TaWS4 (space group P-3m1) was studied in PBE+D3(BJ), where its N(E) within ~0.4 eV of E_F equals 0.316 states/eV per atom. A Sn substitutional on Hf (SnHf) (site 2 of 2) in Hf4ZrN5 (space group I4/mmm, tetragonal) (12.5% Sn substitution) was studied in PBEsol, where its N(E) within ~0.4 eV of E_F equals 0.307 states/eV per atom. Within r2SCAN, a 2D sheet of BiSbTe3 is found to have an ionization energy of 5.41 eV. Within HSE06@PBE, the ZnSiN2(11-20) surface (space group R3m, rhombohedral) (4.6-Å-thick slab) is found to have a theoretical VBM–CBM gap of 2.26 eV. Within PET-MAD-S 1.6 (machine-learned potential), Hf3ZrN4 (space group Imm2, orthorhombic) is found to have a bulk modulus K of 216 GPa. the InGa2P2As(0 1 0) surface (space group Imm2, orthorhombic) (8.0-Å-thick slab) was studied in PW91, where its ionization energy equals 4.94 eV. The (001) surface of IrCoSi2 (space group P21) (9.2 Å film) was studied in r2SCAN, where its workfunction equals 4.65 eV. AlCu2GaO4 (space group P-3m1) was studied in HSE06, where its theoretical largest E_g near the Fermi energy equals 2.981 eV and its theoretical energy of the lowest unoccupied state relative to the highest occupied state equals 2.981 eV. Measurements on CuAl0.5Ga0.5O2 (alloy, R-3m) find a band gap of 2.84 eV (optical absorption).